Lu2MgPtO6 (lutetium magnesium platinum oxide) in P21/c, monoclinic was studied in HSE, where its computed energy gap equals 4.03 eV.

In experiments on CaB2O4 (Pccn), the volume is 10.35 Å³/atom (diffraction). CaB2O4 in P21/c, monoclinic was studied in r²SCAN, where its volume equals 9.2 Å^3/atom.

MgCr2O7 (magnesium chromium oxide) in C2, monoclinic was studied in r²SCAN, where its ρ equals 2.89 g/cm³, its E_hull (compound itself excluded from the hull) equals 6 meV/atom and its cohesion energy equals 4.89 eV atom⁻¹.

Within HSE, ThSe2S in Pnma, orthorhombic is found to have a computed Eg^dir of 2.37 eV.

Ra3AsI3 in C2, monoclinic was studied in r²SCAN+rVV10, where its ρ equals 6.37 g/cm³, its E_hull (compound itself excluded from the hull) equals 29 meV/atom and its cohesion energy equals 3.56 eV atom⁻¹.

Within r²SCAN, LiPt3O4 in Pm-3n is found to have a ρ of 11.96 g/cm³, an E_hull (compound itself excluded from the hull) of 30 meV/atom, a cohesion energy of 4.65 eV atom⁻¹ and a D(EF) of 0.12 per eV per atom.

RbMgBi intermetallic in P4/nmm, tetragonal was studied in GGA-PBE, where its ρ equals 4.77 g/cm³, its E_hull (compound itself excluded from the hull) equals -204 meV/atom and its cohesion energy equals 2.08 eV atom⁻¹.

Within r²SCAN+D4, Y2ScO3Cl3 in Cmme, orthorhombic is found to have a volume of 16.6 Å^3/atom.

NiTiF6 in R-3 was studied in r²SCAN+U, where its Li insertion capacity equals 118 mAh/g and its mean potential for lithium intercalation equals 2.63 V.

NbV2B6 (niobium vanadium boride) in P6/mmm, hexagonal was studied in GGA-PBE, where its E_f equals -0.73 eV atom⁻¹.

RbGa3S5 (rubidium gallium sulfide) in P21, monoclinic was studied in HSE, where its computed energy gap equals 2.84 eV.

Within r²SCAN+U (U by linear response), CuFeCl4 (copper iron chloride) in P-42c, tetragonal (element: Fe) is found to have an Eg (r2SCAN+U, own U, V = 0) of 1.22 eV.